{"compound": "KBaAs", "space_group": "F-43m, cubic", "method": "PET-OMat-S (machine-learned potential)", "bulk modulus [GPa]": 20}
{"compound": "NaAg3ZrSe4", "space_group": "P-43m", "method": "LDA", "effective mass of electrons [mₑ]": 0.24}
{"compound": "ordered Mg0.25Cd0.25Zn0.5S0.75Se0.25", "space_group": "Cm, monoclinic", "method": "PBEsol", "polycrystalline longitudinal sound velocity [km/s]": 4.801, "transverse elastic wave velocity in the polycrystal [km/s]": 2.351, "elastic Debye temperature θD [K]": 280.0}
{"compound": "LaSi2", "space_group": "P6/mmm, hexagonal", "method": "r2SCAN", "mass density [g/cm3]": 4.978, "average nearest-neighbour interatomic distance [angstrom]": 2.669, "unit-cell edge length a [angstrom]": 4.119, "lattice parameter c [angstrom]": 4.428, "⟨dNN⟩ (La site, 12-fold coordination) [angstrom]": 3.249, "lab value": "LaSi2 (ThSi2 type, I41/amd): density = 4.95 g/cm³ (X-ray density)"}
{"compound": "Re3FeB4", "space_group": "Pm, monoclinic", "method": "r2SCAN", "electronic DOS in a window of about ±0.4 eV centered on the Fermi energy [states/eV per atom]": 0.466, "spin polarization near the Fermi level [%]": -19.86, "max. Γ phonon freq. (computed cell) [cm⁻¹]": 780.9, "maximum spin magnetic moment on a single atom [Bohr magnetons]": 2.663}
{"compound": "ordered Ca2Zn0.5Cd0.5As2", "space_group": "Cm, monoclinic", "method": "vdW-DF2", "theoretical lowest direct bandgap [eV]": 0.627}
{"compound": "Hf4Al2Si3Ge", "space_group": "Cm", "method": "SOGGA", "electronic DOS in a window of about ±0.4 eV centered on the Fermi energy [states/eV per atom]": 0.396, "mixing energy relative to Hf2AlSi2 and Hf2AlGe2 in the Immm structure [meV per atom]": 3.254}
{"compound": "C11b Ti2Pd", "system": "-1.5% strain applied along the [100] axis", "method": "r2SCAN+SOC", "electronic DOS in a window of about ±0.2 eV centered on the Fermi energy [states/eV per atom]": 0.602, "avg. Fermi velocity vF [10⁵ m/s]": 4.320, "energy relative to the unstrained structure [meV per atom]": 1.880, "uniaxial stress (tension positive) [GPa]": -2.348}
{"compound": "sulvanite-type Cu3VTe4", "method": "LDA", "heat of formation [eV per atom]": -0.21}
{"compound": "ordered CsYS1.5Te0.5", "space_group": "P3m1, trigonal", "system": "-4.5% (0001) biaxial strain, out-of-plane dimension fixed", "method": "r2SCAN", "remark": "without LO-TO splitting", "ω_max(Γ) [cm⁻¹]": 318}
{"compound": "V3Zn6Al2Ga", "space_group": "C2/m, monoclinic", "method": "BEEF-vdW", "volume [Å³/atom]": 14.3}
{"compound": "La3LuCu4O4", "space_group": "I4mm, tetragonal", "method": "PBEsol", "theoretical band-gap energy [eV]": 0.00}
{"compound": "Sc2SbBi", "space_group": "P6_3/mmc, hexagonal", "system": "external pressure of 1 GPa", "method": "r2SCAN", "volume [Å³/atom]": 26.1}
{"compound": "TaNi", "space_group": "P4/nmm, tetragonal", "system": "+0.75% equibiaxial strain in (001)", "method": "r2SCAN", "wavenumber of the lowest-lying optical phonon at the Brillouin zone centre (negative if imaginary) [cm⁻¹]": 141.0}
{"compound": "AgZnF3", "space_group": "Pm-3m", "method": "DD-RSH-CAM", "theoretical band-gap energy [eV]": 7.06}
{"compound": "ordered Ga0.4Al0.6N", "space_group": "R3m, rhombohedral", "system": "-3.6% equibiaxial strain in (0001)", "method": "r2SCAN", "wavenumber of the lowest-lying optical phonon at the Brillouin zone centre (negative if imaginary) [cm⁻¹]": 97.44, "Tr(κL)/3 at room temperature [W/m-K]": 167.2, "lattice thermal conductivity perpendicular to the c axis at room temperature [W/m-K]": 203.7, "Tr(κL)/3 at room temperature with zero isotopic mass variance [W/m-K]": 181.8}
{"compound": "ScRhCuAu", "space_group": "Pmmm, orthorhombic", "system": "in the ScRhPtAu lattice", "method": "r2SCAN+SOC", "electronic DOS in a window of about ±0.2 eV centered on the Fermi energy [states/eV per atom]": 0.188, "avg. Fermi velocity vF [10⁵ m/s]": 5.578}
{"compound": "TiVGe2Si2", "space_group": "C2", "method": "r2SCAN", "theoretical band-gap energy [eV]": 0.00}
{"compound": "ordered TlGaSe1.5Te0.5", "space_group": "R3m, rhombohedral", "method": "r2SCAN+D3(BJ)", "remark": "without LO-TO splitting", "ω_max(Γ) [cm⁻¹]": 285}
{"compound": "CeSnO4", "space_group": "P4/mmm, tetragonal", "system": "-1.5% equibiaxial strain in (001)", "method": "HSE06", "remark": "without LO-TO splitting", "ω_max(Γ) [cm⁻¹]": 653}
{"compound": "Ti3Ni", "space_group": "P4/mmm, tetragonal", "method": "HSE06", "heat of formation [eV per atom]": -0.15}
{"compound": "Ag2HgSiTe2Se2", "space_group": "Pc, monoclinic", "method": "PBEsol", "heat of formation [eV per atom]": -0.15}
{"compound": "YNbO4", "space_group": "Cmmm, orthorhombic", "method": "QSGW", "theoretical lowest direct bandgap [eV]": 5.151, "lab value": "YNbO4 (C2/c): band gap = 4.1 eV (powder, absorption edge and luminescence excitation)"}
{"compound": "K2ThAu2Te4", "space_group": "C2/m, monoclinic", "method": "PBEsol", "heat of formation [eV per atom]": -0.83}
{"compound": "KNa2Hg3SbP", "space_group": "R3m, rhombohedral", "system": "in the KNa2Au3SbP lattice", "method": "HSE06", "electronic DOS in a window of about ±0.2 eV centered on the Fermi energy [states/eV per atom]": 0.478}
{"compound": "LaCu2Ga3", "space_group": "P6/mmm", "method": "PBEsol", "elastic constant C33 [GPa]": 191.5, "elastic constant C44 [GPa]": 66.78, "Drude plasma energy ħω_p averaged over directions [eV]": 5.081, "in-plane Drude plasma frequency [eV]": 5.178, "free-carrier plasma energy in the c direction [eV]": 4.881, "directionally averaged resistivity–mean free path product [10⁻¹⁶ Ω m²]": 14.33}
{"compound": "GaAlTe3", "space_group": "Cc, monoclinic", "method": "HSE06", "mass density [g/cm3]": 4.904, "average nearest-neighbour interatomic distance [angstrom]": 2.594, "unit-cell edge length a [angstrom]": 12.81, "length of lattice vector b [angstrom]": 7.345, "lattice parameter c [angstrom]": 8.014, "β (conventional cell) [degrees]": 120.6}
{"compound": "LiNiO2", "space_group": "P21/c", "method": "BEEF-vdW", "magnetic moment per atom [μB per atom]": 0.25}
{"compound": "TaAg2Cu3", "space_group": "P4mm, tetragonal", "method": "EAM (force field)", "remark": "doubtful: it relaxed to a cell whose proportions differ from the given one's by over 8%", "wavenumber of the lowest-lying optical phonon at the Brillouin zone centre (negative if imaginary) [cm⁻¹]": 59.31}
{"compound": "MnFe2Al3", "space_group": "P4/mmm, tetragonal", "method": "r2SCAN", "remark": "doubtful: it relaxed to a cell whose proportions differ from the given one's by over 8%; without LO-TO splitting", "ω_max(Γ) [cm⁻¹]": 365}
{"compound": "Cs2AlVTe4", "space_group": "C2, monoclinic", "method": "r2SCAN", "mass density [g/cm3]": 4.202, "average nearest-neighbour interatomic distance [angstrom]": 2.977, "unit-cell edge length a [angstrom]": 8.303, "length of lattice vector b [angstrom]": 13.54, "lattice parameter c [angstrom]": 6.540, "β (conventional cell) [degrees]": 113.4}
{"compound": "Y3Pt2Zn", "space_group": "P4/mmm, tetragonal", "method": "r2SCAN-L", "heat of formation [eV per atom]": -0.96}